DFT results

Compound  Space group  experimental value  Theory  Volume per atom [Å3/atom]
Na4Ti5O12  Cm  Na4Ti5O12 (P3): volume 11.15 Å³/atom (295 K, diffraction)  r2SCAN meta-GGA  11.5